Calculated properties

triclinic potassium dimolybdate (K2Mo2O7) [P-1] by PBEsol => magnetic moment 0.00 μ_B/atom
tetragonal MgBeSn2P4 [I-4] by the study of doping limits (r2SCAN, against HSE06's band edges) => n-type Fermi-level limit below EC 0.22 eV, E_pin(p-type) − E_VBM 0.59 eV, higher of the two doping limits, each measured into the gap from its band edge 0.59 eV
orthorhombic Zn2BeTe3 [Imm2] by G0W0 with spin-orbit coupling => calculated band gap Eg 2.86 eV
W2Re3O2N8H5 [Cm], (010) surface by r2SCAN+rVV10 => surface energy 3.15 J/m^2
β-yttrium disilicate [C2/m] by r2SCAN+rVV10 => bulk elastic modulus 149 GPa [experiment: Y2Si2O7 (γ, P21/c): bulk modulus 112 GPa (ceramic)]
Li4CdIn2GeTe2S6 [P2] by r2SCAN => shear modulus G 17 GPa, E-modulus 45 GPa
monoclinic Zn2Sn3Ta2O13 (100) surface [P21/c] by r2SCAN => ionization potential 6.06 eV
orthorhombic CuPdO2 [Pmna] by r2SCAN => magnetic moment 0.00 μ_B/atom
tetragonal Cd2SiS4 [I-4] by r2SCAN+rVV10 => ΔEf -0.77 eV atom⁻¹
tetragonal TiFeCo2 [P4/mmm] by r2SCAN => calculated density 7.42 g cm⁻³, E_hull (compound itself excluded from the hull) 13 meV/atom, E_coh per atom 5.00 eV atom⁻¹, electronic density of states at the Fermi level N(EF) 0.34 per eV per atom
trigonal Sr6HfZr2Ge2SiO18 [P-3] by r2SCAN => calculated density 6.14 g cm⁻³, E_hull (compound itself excluded from the hull) 32 meV/atom, E_coh per atom 6.23 eV atom⁻¹
tetragonal KTaSi2O7 [P4/mbm] by r2SCAN => volume 13.9 Å^3/atom
orthorhombic HfTaCo3Ga [Cmc21] by r2SCAN => shear modulus G 66 GPa, E-modulus 175 GPa
RbZr6O12 [R-3] by r2SCAN => calculated density 4.82 g cm⁻³, E_hull (compound itself excluded from the hull) 144 meV/atom, E_coh per atom 7.03 eV atom⁻¹, electronic density of states at the Fermi level N(EF) 0.27 per eV per atom
monoclinic KBaPt3AuTl2In2 [Pm] by PBEsol => bulk elastic modulus 71 GPa
orthorhombic Ti2PtB2 [Cmmm] by r2SCAN => volume 11.3 Å^3/atom
monoclinic Cs5Rb10Cu15SbO4(AsO4)9 [Cm] by r2SCAN => calculated density 4.42 g cm⁻³, E_hull (compound itself excluded from the hull) 40 meV/atom, E_coh per atom 4.02 eV atom⁻¹
monoclinic Sr21Sm2O24 (010) surface [P2/m] by r2SCAN => surface energy 0.67 J/m^2
tetragonal FrLi3Al8Sb4Te8 [I-4m2] by r2SCAN+D4 => calculated band gap Eg 1.64 eV
Hg2(HF)(OH)2F2 [P21] by HSE06 => calculated direct gap Eg^dir 3.02 eV, bandgap calculated with spin–orbit coupling (SOC) 2.95 eV
orthorhombic CaAl2ThO6 [Pmc21] by r2SCAN => volume 10.6 Å^3/atom
triclinic (As2H4)(H2S)6(As4S4)4 [P1] by a fit to the RPA's screening (on r2SCAN's bands) => inverse screening length 1.19 Å⁻¹
K2Mn(SO4)F3 [Pbcn] by r2SCAN+U => volume 15.0 Å^3/atom [experiment: volume 15.02 Å³/atom (diffraction)]
Nb8NiBeSi2 [P422] by r2SCAN => calculated density 7.60 g cm⁻³, E_hull (compound itself excluded from the hull) 19 meV/atom, E_coh per atom 6.21 eV atom⁻¹, electronic density of states at the Fermi level N(EF) 0.76 per eV per atom
orthorhombic Ca3Mg21Mn4O32 [Cmmm] by HSE06 => calculated band gap Eg 4.33 eV
monoclinic Cs2In2Sb2As [P21/c] by r2SCAN+rVV10 => bulk elastic modulus 21 GPa
cubic Zn27Se26 [F-43m] by r2SCAN => ΔEf -0.79 eV atom⁻¹
monoclinic Pb8Ti15TcO39N [Cm] by DD-r2SCANH with spin-orbit coupling => calculated band gap Eg 3.12 eV
monoclinic Y6(NH2)2As5 [C2/m] by r2SCAN+D4 => ΔEf -1.30 eV atom⁻¹
orthorhombic CaCuAu [Pnma] by r2SCAN => calculated density 8.29 g cm⁻³, E_coh per atom 3.65 eV atom⁻¹, electronic density of states at the Fermi level N(EF) 0.321 per eV per atom
SrIrAs [P213] by r2SCAN => bulk elastic modulus 92 GPa
YGeTe [P-3m1] by vdW-DF3-opt2 => calculated density 5.67 g cm⁻³, E_hull (compound itself excluded from the hull) 172 meV/atom, electronic density of states at the Fermi level N(EF) 0.21 per eV per atom